Calculations on Ca2O8Si3 (C2/m) (ε_biax = -0.5% in the (001) plane) with AM05 yield a calculated band gap of 4.5 eV.
Calculations on BrI3Na2Sn (I4mm) with N12 yield a hole mass (harmonic mean over directions) of 0.160 m_e.
With PET-OMAD-S (machine-learned potential), we obtain for AsIn4N2P (Pmm2) (under 3 GPa pressure) a volume of 20 Å³ per atom.
With r2SCAN, we obtain for Pd3Si4 (C2/m) (ε_biax = -1% in the (001) plane) a density of states within about 0.2 eV of the Fermi level of 0.312 states/eV per atom and a mean in-plane stress, positive in tension of -1.558 GPa.
With HSE06, we obtain for Zr4Si2CN (P-3m1) (on the lattice of Ti4Si2CN) a calculated band gap of 0.0 eV.
With HSE06, we obtain for Cd3STe2 (Imm2) (-3% biaxial strain in the (001) plane) a calculated band gap of 1.1 eV.
With MACE-MPA-0 (machine-learned potential), we obtain for AgCl (R3m) an elastic constant C44 of 2.26 GPa, a Poisson's ratio (Hill average) of 0.459, a longitudinal speed of sound in a polycrystal of 2.864 km/s, a transverse speed of sound in a polycrystal of 0.787 km/s and an elastic Debye temperature of 87.90 K. In the lab, AgCl (Fm-3m) shows a Debye temperature of 161 K (single crystal, from elastic constants). In the lab, AgCl (cerargyrite, Fm-3m) shows a Poisson's ratio of 0.41. In the lab, AgCl (rock salt, Fm-3m) shows a longitudinal speed of sound of 3.132 km/s (293 K, Hill average of single-crystal constants, ultrasonic pulse) and a transverse speed of sound of 1.206 km/s (300 K, Hill average of single-crystal constants, ultrasonic pulse).
With PBEsol, we obtain for Mg5Sr (P6/mmm) a density of states within about 0.2 eV of the Fermi level of 0.566 states/eV per atom.
With HSEsol, we obtain for CsCl-type CoSi (Pm-3m) a density of states within about 0.2 eV of the Fermi level of 0.096 states/eV per atom, a spin polarisation near the Fermi level of 48.56 % and a largest spin moment on one atom of 1.019 μB.
With r2SCAN, we obtain for Ge2Si7Sn3 (P3m1) (ε_biax = +1% in the (11-20) plane) a strain normal to the (11-20) plane of -0.461 %.
With r2SCAN, we obtain for SnU (R-3m) (under uniaxial strain of +2.4% in the [0001] direction, other dimensions fixed) a net magnetic moment of 1.2 μB per atom.
With r2SCAN, we obtain for GdKSe2 (R-3m) (same cell size and shape as GdTlSe2) an elastic constant C44 of 23.36 GPa, a largest spin moment on one atom of 6.774 μB, a Poisson's ratio (Hill average) of 0.235, a longitudinal speed of sound in a polycrystal of 3.792 km/s, a transverse speed of sound in a polycrystal of 2.231 km/s and an elastic Debye temperature of 237.8 K.
With PBEsol, we obtain for C2Ge3Hf2Si3 (R3m) a formation energy of 0.2 eV per atom.
Calculations on HgKRbSb (P-6m2) with HSE06 yield a density of states within about 0.2 eV of the Fermi level of 0.391 states/eV per atom.
Calculations on CuNi4Ti (F-43m) (under 10 GPa pressure) with PBEsol yield a reflectance at 589 nm of 61.96 %, a refractive index at 589 nm of 2.799, an extinction coefficient at 589 nm of 3.872, a refractive index at 193 nm of 0.792 and an extinction coefficient at 193 nm of 2.018.
Calculations on Co3Cu5 (P4/mmm) with HSE06 yield a density of states within about 0.2 eV of the Fermi level of 0.341 states/eV per atom, a spin polarisation near the Fermi level of -33.24 % and a largest spin moment on one atom of 2.161 μB.
Calculations on Ba6O8Sn (Fm-3m) (+3% equibiaxial strain in (001), other strain components zero) with PET-MAD-S 1.6 (machine-learned potential) yield an energy relative to the unstrained cell of 19.87 meV/atom and a mean in-plane stress, positive in tension of 4.699 GPa.
Calculations on Al4As3Sb (R3m) with LAK yield a mean electron effective mass of 0.35 electron masses.
With r2SCAN, we obtain for Au2Ag6Bi (Immm) a formation energy of 0.0 eV per atom.
Calculations on S (C2/c) with TPSS yield a calculated band gap of 2.1 eV. In the lab, S (orthorhombic, Fddd) shows a band gap of 2.6 eV.
Calculations on La2LuNi9 (R-3m) with r2SCAN yield a formation energy of -0.3 eV per atom.
With MACE-MPA-0 (machine-learned potential), we obtain for CoPt4 (I4/mmm) (remark: without LO-TO splitting) a highest zone-center phonon frequency of 213 cm⁻¹.
Calculations on tetragonal CHN (I4mm) (at 0.5 GPa) with r2SCAN+D3(BJ) yield a volume of 12 Å³ per atom.
Calculations on FeNi9Zn2 (P4/mmm) (-3% equibiaxial strain in (001), other strain components zero) with PBEsol yield a net magnetic moment of 0.5 μB per atom.